Calculated properties

the bands' velocities (r2SCAN, with PBEsol's spin-orbit correction) run on YPt₂In (space group P6₃/mmc) finished: plasma energy in r2SCAN, with any correction for spin-orbit coupling = 4.42 eV
r2SCAN run on TbCuOSe (space group P4/nmm) finished: volume = 16.4 Å³ per atom
r2SCAN+rVV10 run on Mg3TeO6 (space group R-3), (01-12) surface finished: surface energy = 1.53 J/m²
Boltzmann equation in PET-MAD, on a structure that the potential relaxed and DFT didn't run on SrCd₃O₄ (space group Cmmm), temperature: 300 finished: mean width of the phonons, as a share of their frequency, at 300 K by the Boltzmann equation in a learned potential = 8.81 %
r2SCAN+U, with HSE06's ε∞ run on CrTiSbO₆ (space group P-42₁m) finished: static dielectric constant = 26.8
PBEsol run on ordered PdIn₀.₅Al₀.₅(102) slab (space group P4/mmm) finished: work function = 4.67 eV
r2SCAN run on titanium(II) telluride (space group Pnma) finished: density = 6.37 g/cm³, energy above competing phases = 44 meV/atom, states at Fermi level = 0.54 per eV per atom
r2SCAN+U+rVV10 run on Li₅Cu₂Fe₅O₁₂ (space group Imm2) finished: shear modulus = 86 GPa, Young's modulus = 216 GPa
r2SCAN run on V8GaC4 (space group C2/m) finished: phonon-limited resistivity at 300 K along the best direction in r2SCAN = 67.43 μΩ cm
r2SCAN+U run on CaNi₂F₆ (space group P-31m) finished: volume = 12.7 Å³ per atom
r2SCAN run on BaYCuS₃ (space group Cmcm) finished: electron-phonon coupling λ with 0.05 holes per atom in r2SCAN = 0.129, logarithmic mean energy of the phonons that couple with 0.05 holes per atom in r2SCAN = 15.2 meV, superconducting temperature by anisotropic theory with 0.05 holes per atom in r2SCAN = 0.0 K, superconducting temperature with 0.05 holes per atom in r2SCAN = 0.0 K
r2SCAN run on Y₂CuTe (space group Cmcm) finished: volume = 25.6 Å³ per atom
r2SCAN run on RbTl₃O₅(100) slab (space group Pnma) finished: surface energy = 0.65 J/m²
r2SCAN+rVV10 run on ScGe₃Te₆ (space group P2₁/m) finished: formation energy = -0.32 eV per atom
Boltzmann equation in r2SCAN, with Si's mass set to 118.7 run on Li2ZnSiS4 (space group Pc), temperature: 300, mass of: Si, mass: 118.7 finished: mean lattice thermal conductivity at 300 K by the Boltzmann equation in r2SCAN, with one element's mass changed = 7.94 W/(m K), lattice thermal conductivity in its best direction at 300 K by the Boltzmann equation in r2SCAN, with one element's mass changed = 8.94 W/(m K), lattice thermal conductivity in its worst direction at 300 K by the Boltzmann equation in r2SCAN, with one element's mass changed = 7.09 W/(m K), ratio of the best direction's lattice thermal conductivity to the worst's at 300 K by the Boltzmann equation in r2SCAN, with one element's mass changed = 1.26, mean lattice thermal conductivity with one isotope of each element at 300 K by the Boltzmann equation in r2SCAN, with one element's mass changed = 8.10 W/(m K), mean width of the phonons, as a share of their frequency, at 300 K by the Boltzmann equation in r2SCAN, with one element's mass changed = 1.47 %
r2SCAN+rVV10 run on ordered TiTe₁.₅S₁.₅ (space group Pm) finished: formation energy = -0.82 eV per atom
r2SCAN run on Ba₂Cd₃Bi₄ (space group Cmce) finished: bulk modulus = 38 GPa
r2SCAN run on SrRu₂O₈ (space group R-3) finished: volume = 15.9 Å³ per atom
r2SCAN+rVV10 run on SrAl2O4 (space group C2) finished: lowest optical vibration = 76 cm⁻¹, highest vibration at Γ, with the longitudinal shift = 950 cm⁻¹, total width of the hyperbolic ranges = 378 cm⁻¹, lowest polar vibration = 76 cm⁻¹
r2SCAN run on Fe₃Al₂Si₄ (space group Cmcm) finished: net magnetic moment = 0.00 μB per atom
r2SCAN run on MnCoGe (space group P63mc) finished: volume = 12.8 Å³ per atom
r2SCAN+rVV10 run on AgZn₂InS₄(102) slab (space group I-42m) finished: ionization potential = 5.97 eV
DD-r2SCANH with spin-orbit coupling run on antifluorite dimagnesium germanide finished: excess of the least direct gap over the band gap by DD-r2SCANH = 1.27 eV
r2SCAN+rVV10 run on Sc₃Rh₄ (space group R-3) finished: bulk modulus = 163 GPa
r2SCAN+rVV10 run on Sc₄SiTe₃ (space group Pm-3m) finished: shear modulus = 44 GPa, Young's modulus = 110 GPa
linear response in r2SCAN run on ScZr6N8 (space group Fm-3m) finished: electron-phonon coupling λ = 0.47
r2SCAN+rVV10 run on MgZn3Te4 (space group I-42m) finished: shear modulus = 21 GPa, Young's modulus = 55 GPa
r2SCAN, at 300 K with vibrations run on Magnéli phase V₈O₁₅ finished: volume at 300 K with vibrations by r2SCAN = 10.02 Å³ per atom [experiment: volume = 9.90 Å³/atom (diffraction)]
r2SCAN run on TbGa3 (space group P63/mmc), (10-10) surface finished: surface energy = 1.03 J/m²
r2SCAN run on Nb₄V₂Si₅(101) slab (space group Ibam) finished: surface energy = 2.31 J/m²
DD-RSH-CAM with spin-orbit coupling run on chalcopyrite CuGaTe2 (space group I-42d) finished: calculated band gap = 1.48 eV [experiment: band gap = 1.23 eV (chalcopyrite)]
r2SCAN+rVV10 run on ordered CsTe₀.₅Se₁.₅ (space group P2₁/c) finished: lattice thermal conductivity in its best direction at 300 K by the Boltzmann equation in r2SCAN = 0.29 W/(m K)